Calculated properties

* NaBa5GeBiO2(141) slab (Pnnm, orthorhombic): r²SCAN surface energy σ 0.47 J m-2
* KNa11Rh6F36 (P321, trigonal): r²SCAN V/N 14.2 Å³ per atom
* MgTe (P42/mnm, tetragonal): HSE06 calculated direct band gap 3.28 eV, bandgap calculated with spin–orbit coupling (SOC) 3.04 eV; vs measured: MgTe (F-43m): band gap = 3.6 eV; MgTe (phase not stated): band gap = 3.49 eV
* Pt3Sn (P-6m2, hexagonal): PBEsol mass density 18.14 g/cm3, energy relative to competing phases 53 meV atom⁻¹, electronic density of states at the Fermi level N(E_F) 0.44 per eV per atom